rock-salt lithium hydride by GGA-PBEsol → unit-cell edge length a 3.973 Å, crystal density 0.842 g/cm^3, mean nearest-neighbour (NN) spacing 1.986 Å, shortest bond length from Li to its first coordination sphere 1.986 Å, d<sub>max</sub> from Li to its first coordination shell 1.986 Å; vs experimental value: a = 4.08 Å (NaCl type, 298 K), density 0.778 g/cm³ (single crystal, 298 K, 7Li isotope)
cadmium tin arsenide [R-3m] by r²SCAN → DOS near E<sub>F</sub> (about ±0.2 eV) 0.549 states/eV per atom, avg. Fermi velocity v<sub>F</sub> 7.187 10⁵ m/s, G<sub>H</sub> 30.29 GPa, polycrystalline Young's modulus (Hill) 79.66 GPa, E − E(I-42d) 177.2 meV/atom, Poisson's ratio from the Hill-averaged bulk and shear moduli 0.315; vs experimental value: CdSnAs2 (I-42d): Young's modulus 75.3 GPa
In<sub>3</sub>Ga [Cmmm], under 1 GPa pressure by GGA-PBEsol → lowest optical-branch frequency at the BZ center (negative for an imaginary mode) 33.76 cm⁻¹
InGaSe<sub>2</sub>, nanosheet by r²SCAN+D3(BJ) (remark: doubtful) → ionisation energy 6.30 eV
TaNbAsP [Imm2], -1.5% biaxial strain in the (001) plane by r²SCAN → atomic volume 16.4 Å3/atom
GaAl<sub>2</sub>PAs<sub>2</sub> [P3m1], under biaxial strain of +2.25% in the (0001) plane, other dimensions fixed by GGA-PBE → strain energy per atom 11.64 meV/atom, mean biaxial stress (tension positive) 3.536 GPa
GaSc<sub>2</sub>N<sub>3</sub> [P3m1] by GGA-PBEsol → atomic volume 13.3 Å3/atom
TiWO<sub>5</sub> [Pmn2<sub>1</sub>], under biaxial strain of +1% in the (010) plane, other dimensions fixed by PET-OMat-S (machine-learned potential) → strain energy per atom 3.656 meV/atom, mean biaxial stress (tension positive) 4.196 GPa
HgZn<sub>3</sub>S<sub>4</sub> [P3m1], (0001) biaxial strain, ε = -1.5% by HSE06@PBE → calculated direct band gap 1.692 eV
wurtzite gallium arsenide [P6<sub>3</sub>mc], +3.6% [0001] uniaxial strain, lateral dimensions fixed by AM05 (remark: without LO-TO splitting) → highest-frequency Γ mode without LO–TO splitting 258 cm⁻¹; vs experimental value: GaAs (P63mc): highest zone-centre phonon 267 cm⁻¹ (nanostructure, Raman scattering at room temperature)
TeMoO<sub>6</sub> [P4/mmm] by GGA-PBEsol → atomic volume 13.7 Å3/atom
W<sub>2</sub>TiReS<sub>8</sub> [P3m1], uniaxial [11-20] strain of +2% by GGA-PBEsol (remark: doubtful) → DOS near E<sub>F</sub> (about ±0.4 eV) 0.294 states/eV per atom, spin polarization near the Fermi level 10.29 %
In<sub>4</sub>AlAsSb<sub>4</sub> [R3m] by vdW-DF-cx → heat of formation -0.09 eV/atom
anatase hafnium oxide by GGA-PBE → calculated energy band gap 4.47 eV; vs experimental value: HfO2 (monoclinic, P21/c): band gap 5.7 eV
Nb<sub>3</sub>WO<sub>8</sub> [Cmmm] by r²SCAN → heat of formation -2.60 eV/atom
Ga4Al2N3As3 [P3m1] by SevenNet-l3i5 (machine-learned potential) → bulk modulus 73 GPa
Si<sub>5</sub>C<sub>7</sub> [Cm], (010) biaxial strain, ε = +0.5% by r²SCAN → unit-cell edge length a 12.76 Å, unit-cell parameter b 2.768 Å, lattice parameter c 7.321 Å, crystal density 2.931 g/cm^3, mean nearest-neighbour (NN) spacing 1.710 Å, shortest bond length from Si to its first coordination sphere 1.785 Å
1T-MnTe2 [P-3m1] by rev-vdW-DF2 → heat of formation -0.19 eV/atom; vs experimental value: MnTe2 (cubic, Pa-3): formation enthalpy -123.4 kJ/mol, or -0.4263 eV/atom (298 K)
Pb3C2Ge [Imm2] by vdW-DF-C09 → bulk modulus 62 GPa
Sn<sub>2</sub>CGe [P3m1], uniaxial [0001] strain of -1% by GGA-PBE → mean strain normal to the load axis 0.232 %
TiMoN2 [R-3m] by r²SCAN → DOS near E<sub>F</sub> (about ±0.2 eV) 0.522 states/eV per atom, avg. Fermi velocity v<sub>F</sub> 5.432 10⁵ m/s
ThWB<sub>4</sub> [Cmmm] by r²SCAN → heat of formation -0.56 eV/atom
MgCr<sub>4</sub>O<sub>8</sub> [R-3m] by GGA-PBEsol → maximum spin magnetic moment on a single atom 2.640 μB
YAl<sub>2</sub>N<sub>3</sub> [Immm] by r²SCAN (remark: without LO-TO splitting) → highest-frequency Γ mode without LO–TO splitting 671 cm⁻¹
M'-yttrium tantalate [P2/c], initial space group P2/c by GGA-PBEsol → unit-cell edge length a 5.100 Å, unit-cell parameter b 5.412 Å, lattice parameter c 5.281 Å, crystal density 7.660 g/cm^3, mean nearest-neighbour (NN) spacing 1.977 Å, lattice parameter β (conventional cell) 96.72 °; vs experimental value: a = 5.108 Å (powder XRD, on the paper's own axes); YTaO4 (M' monoclinic, P2/c): density 7.55 g/cm³ (lightly doped phosphor)
Mn<sub>4</sub>SnN<sub>4</sub> [P-43m], in the unit cell of Cu<sub>4</sub>SnN<sub>4</sub> by GGA-PBE (remark: doubtful) → DOS near E<sub>F</sub> (about ±0.2 eV) 0.573 states/eV per atom, spin polarization near the Fermi level 49.39 %, maximum spin magnetic moment on a single atom 2.701 μB
Sc<sub>3</sub>Al<sub>2</sub>InN<sub>6</sub> [C2/m] by r²SCAN → calculated energy band gap 1.25 eV
Ba<sub>2</sub>CaMoO<sub>6</sub> [Fm-3m], (001) biaxial strain, ε = -3% by SCAN → atomic volume 14.1 Å3/atom; vs experimental value: unstrained Ba2CaMoO6 (Fm-3m): volume 14.71 Å³/atom (diffraction)
CaSc<sub>2</sub>HfO<sub>6</sub> [P4/mmm] by GGA-PBEsol → atomic volume 12.2 Å3/atom
VSiC<sub>2</sub> [P3m1] by PW91 → atomic volume 11.2 Å3/atom
cadmium chloride [R-3m] by HSE06@PBE → calculated energy band gap 4.71 eV; vs experimental value: band gap 6.4 eV (single crystal, near-normal-incidence reflectance)
cuprite-type Ag2O [Pn-3m] by r²SCAN → elastic stiffness c11 83.50 GPa, elastic stiffness c12 82.81 GPa, elastic stiffness c44 -1.58 GPa